InSb2O4Br (P4/mmm); DFT-LDA; elastic Debye temperature 350.5 K
ScCdAlO4 (R3m); HSE12s; computed smallest direct gap 3.996 eV
CrRh2Sn (I4/mmm), -1% uniaxial strain along [110]; HSE03; computed band gap 0.0 eV
Al3GaO6 (Pc), -1% uniaxial strain along [010]; HISS; computed smallest direct gap 7.619 eV [observed: Al3GaO6 (alloy, R-3c): band gap = 7.88 eV (film, XPS energy-loss onset)]
CsK2Au3Br6 (C2/m); B1WC; computed smallest direct gap 4.533 eV
Pb4SnS4Se (R-3m), +2% biaxial strain in the (0001) plane; DFT (r2SCAN) (remark: without LO-TO splitting); highest zone-center phonon frequency 225 cm⁻¹
Zn2Y2Cu2As3P (Cm); DFT (r2SCAN); lowest optical phonon at the zone centre (negative if imaginary) 67.74 cm⁻¹
Co2AlSi2 (P-3m1), +3% biaxial strain in the (0001) plane; DFT (PBEsol); density of states within about 0.2 eV of the Fermi level 0.344 states/eV per atom; energy relative to the unstrained cell 23.79 meV/atom; mean in-plane stress, positive in tension 9.915 GPa
Ag2CuSiS4 (I-4); DFT (r2SCAN) (remark: doubtful); resistivity at 300 K 178 μΩ cm
Cs2Li2ThO4 (C2/m); hybrid DFT (HSE06); formation energy -2.3 eV per atom
NaIrF6 (R-3), +3% uniaxial strain along [1-100]; DFT (PBEsol) (remark: doubtful: two programs disagree under PBEsol); volume 17 Å³ per atom
AuAg2 (Immm); DFT (PBEsol); density of states within about 0.2 eV of the Fermi level 0.251 states/eV per atom; mean Fermi velocity 12.31 10⁵ m/s; shear modulus (Hill average) 35.40 GPa; Young's modulus (Hill average) 97.78 GPa; Poisson's ratio (Hill average) 0.381; longitudinal speed of sound in a polycrystal 3.673 km/s